Simulation summary

Formula	Symmetry	Theory	V/N [Å³/atom]	experiment
BiVO2(SeO3)2	P21/c	rev-vdW-DF2	14	volume 13.71 Å³/atom (293 K, diffraction)